Computed values

compound & space group & system & method & remark & result & observed \\
\hline
Zn₃MgSr₄ & Pmm2 & neutral zinc vacancy (7-fold site), vs. pure elements, 32 atoms/cell & MACE-MPA-0 (machine-learned potential) & doubtful: it relaxed to a cell whose proportions differ from the given one's by over 8% & defect formation enthalpy ΔHf 0.72 eV & - \\
Ga₃InPAs₃ & R3m & substitutional lead on the indium site, on 1 of 4 sublattice sites & PET-OMat-S (machine-learned potential) & - & substitution energy 1.08 eV & - \\
LiSbS & P2₁/m & substitutional bismuth on the sulfur site, on 1 of 8 sublattice sites & PBEsol & - & substitution energy 2.94 eV & - \\
SnK₂SeTe & P1̄ & - & HISS & - & theoretical largest energy gap near the Fermi level 1.412 eV; theoretical E_LUMO − E_HOMO 1.412 eV & - \\
CuIr₂La₂ & C2/m & substitutional barium on the lanthanum site, on 1 of 12 sublattice sites & r2SCAN & - & substitution energy 1.38 eV & - \\
LuB₂C & Pbam & (100) facet, 13.3 Å slab & PET-MAD-S 1.6 (machine-learned potential) & - & surface energy γ 2.77 J/m2 & - \\
Mo₅V & Cmmm & (100) facet, 4.4 Å slab & r2SCAN & - & mean NN distance 2.511 Å; separation of the film's two opposite outermost atomic planes 2.087 Å; shortest interatomic contact 2.479 Å & - \\
Na2AgCl3 & Immm & (001) surface, 11.7 Å film & HSE06 & - & mean NN distance 2.729 Å; separation of the film's two opposite outermost atomic planes 9.977 Å; shortest interatomic contact 2.673 Å & - \\
Ga₅Al₃C₆ & Pm & - & PBEsol+D3(BJ) & doubtful: it includes the strain energy of another functional's geometry & formation energy per atom 0.30 eV atom⁻¹ & - \\
Bi₂BaO₆ & P3̄1m & (112̄0) facet, 11.2 Å slab & LDA & - & VBM depth below vacuum 7.22 eV & - \\
Cu₂TiGe & P4/mmm & neutral interstitial carbon atom, simulation box of 32 atoms & r2SCAN & - & maximum host-atom displacement 0.131 Å & - \\
Ti₄ZrHfN₆ & P3m1 & neutral nitrogen self-interstitial, vs. pure elements, 48 atoms/cell & r2SCAN & - & defect formation enthalpy ΔHf 4.07 eV & - \\
Ti₂La₃N₆ & - & (101) film, ~8 Å thick, indexed on the ordered crystal's axes, outermost Ti replaced by Cr & PBEsol & - & WF 3.50 eV & - \\
Ni₅Ir & C2/m & - & r2SCAN & doubtful & V/N 11.3 Å^3/atom & - \\
PbFCl-type LaSF & - & substitutional bromine on the fluorine site, 25% Br substitution & HSE06 & - & theoretical largest energy gap near the Fermi level 2.249 eV; theoretical E_LUMO − E_HOMO 2.249 eV & undoped LaSF (P4/nmm): optical gap 2.8 eV (at an unstated temperature) \\
Sn₅Ge₇ & P3 & substitutional indium on the germanium site (next to 4 Sn), on 1 of 21 sublattice sites & LDA & doubtful: it includes the strain energy of another functional's geometry & substitution energy 0.49 eV & - \\